PET-OMat-S+D3(BJ) (machine-learned potential) run on wurtzstannite CZTS finished: atomic volume = 19.5 A^3/atom [experiment: Cu2ZnSnS4 (I-4): volume = 20.02 Å³/atom (293 K, diffraction)]
SevenNet-l3i5 (machine-learned potential) run on rhombohedral K4ZnP2 (R-3m, no. 166) finished: atomic volume = 34.9 A^3/atom [experiment: volume = 34.53 Å³/atom (diffraction)]
PET-OMAD-S (machine-learned potential) run on orthorhombic HfTiS4 (Cmmm, no. 65), (001)-plane biaxial strain: +3% finished: atomic volume = 21.2 A^3/atom
PET-MAD-S 1.6 (machine-learned potential) run on TaNb3Si3Ge (Pm) (remark: doubtful: it relaxed to a cell whose proportions differ from the given one's by over 8%) finished: atomic volume = 16.3 A^3/atom